- NiAs-type NbS: DFT-LDA volume per atom 15 A^3/atom [expt.: volume = 15.42 Å³/atom (diffraction)]